Simulation summary

orthorhombic GeSe, ultrathin sheet, 4 monolayers / optB86b-vdW / calculated band gap: 0.84 eV [experimental value: GeSe (Pnma): band gap = 1.26 eV (nanostructure, 4 layers, diffuse reflectance)]
(112̄0) AlGa₂Sb₃ surface (P3m1), film 8.6 angstroms in thickness / DFT (LDA) / calculated band gap: 0.55 eV
hexagonal close-packed La / DFT-PBE / calculated band gap: 0.00 eV [experimental value: La (fcc, Fm-3m): band gap = 0 eV (a metal, no gap)]
(311) antifluorite Na₂Te surface, film 8.7 angstroms in thickness / DFT (LDA) / calculated band gap: 1.42 eV
CaMg2Sb2 (P-3m1), (0001) surface, 22.4 Å film / DFT-PBEsol / calculated band gap: 1.00 eV
SiSeS (I212121) / DFT-PBEsol / calculated band gap: 2.35 eV
In3GaP4 (P-43m) / HSE06@PBE / calculated band gap: 1.56 eV [experimental value: In0.75Ga0.25P (P63mc): band gap = 1.6 eV (nanostructure, 10 K, photoluminescence assigned to band-to-band emission)]
VPdNi (Imm2), (110) surface, 10.8 Å film / DFT-PBE / calculated band gap: 0.00 eV
Pt₂S₇SeSn₂ (Cm), ultrathin sheet, 2 monolayers / DFT-PBEsol / calculated band gap: 1.32 eV
SnGeF4 (P21) / optB88-vdW / calculated band gap: 3.83 eV
(110) FeMoPt₂ surface (P4/mmm), film 7.7 angstroms in thickness / DFT-PBE / calculated band gap: 0.00 eV
O₅Ta₂ (Pbam) / HSE06@PBE / calculated band gap: 4.86 eV [experimental value: O5Ta2 (phase not stated): band gap = 3.9 eV]